Calculated properties

When bulk Ag (Fm-3m) is measured, the band gap is 0 eV (a metal, no gap). LDA gives the (001) surface of Ag [Fm-3m] (12.4 Å film) a theoretical bandgap of 0.00 eV.
PBE gives tetragonal ZrGeTe [P4/nmm] a theoretical energy gap between occupied and unoccupied states of 0.000 eV.
PBE gives tetragonal CaRu2Ge2 [I4/mmm] a N(E) within ~0.4 eV of EF of 0.542 states/eV per atom.
HSEsol predicts that the neutral bismuth vacancy in tetragonal BiOBr (24-atom supercell) (remark: doubtful) has a net μ_spin per cell of 3 Bohr magnetons.
In the lab, FePd3 (Pm-3m) shows a formation enthalpy of -63.99 kJ/mol, or -0.1658 eV/atom (high-temperature direct synthesis calorimetry). PET-OMat-S (machine-learned potential) predicts that L12 FePd3 has a formation energy from the elements of -0.11 eV per atom.
SCAN gives the (100) facet of orthorhombic BAl2P2As [Imm2] (3.7 Å thick) a theoretical bandgap of 2.14 eV.
As measured, MoS2 (2H monolayer, P63/mmc) has an ionisation energy of 6.02 eV (monolayer, UPS). PBE+D3(BJ) predicts that a 2D sheet of 3R-MoS2 (5-layer slab) (remark: doubtful) has an ionisation energy of 5.29 eV.
revTPSS predicts that MgCdO2 [P4/mmm] has a volume per atom of 11.8 A^3/atom.
LDA gives monoclinic ordered Hf2Ge0.5Si0.5N4 [C2/m] a theoretical bandgap of 0.75 eV.
LDA (VWN) predicts that full-Heusler Co2FeSi (remark: doubtful) has a N(E) within ~0.4 eV of EF of 0.870 states/eV per atom and a spin polarization P close to the Fermi level of -50.04 %.
MACE-MPA-0 (machine-learned potential) predicts that a neutral B interstitial in Hf5C2N3 [C2/m] (30-atom cell, from the pure elements) has an energy of formation of 3.33 eV.
LDA gives the (001) facet of monoclinic Ti3CuAl2 [P2/m] (6.8 Å thick) a work function φ of 4.62 eV.
PBE predicts that the (11-20) surface of TiNbN2 [P-6m2] (5.9 Å film) has a ⟨dNN⟩ of 2.051 Å, a film thickness measured between the outermost atomic centers of 4.251 Å and a smallest interatomic separation of 1.961 Å.
PBEsol gives the (110) facet of delta′-Ti2N (4.4 Å thick) a work function φ of 3.33 eV.
PBEsol gives neutral nitrogen in an interstitial position in AlB2-type NbB2 (Nb-rich environment, 24 atoms per supercell) an energy of formation of 4.37 eV.
As measured, bulk SrO (Fm-3m) has a band gap of 5.7 eV. HSE06@PBE predicts that the (110) surface of rock-salt SrO [Fm-3m] (5.4 Å film) has a theoretical bandgap of 2.47 eV.